FeGa in P6/mmm by DFT (LDA) -> net spin moment 0.8 μB/atom
Ca2V2O7 in C2/m by hybrid DFT (HSE06) -> theoretical min. direct gap 4.935 eV [expt.: Ca2V2O7 (P-1): band gap 2.67 eV (powder, UV-visible absorption edge)]
half-Heusler AsLiZn by PET-MAD-S 1.6 (machine-learned potential) -> mean atomic volume 17 Å3/atom
As2CsF8Rb in #5 by SevenNet-l3i5+D3(BJ) (machine-learned potential) -> K0 14 GPa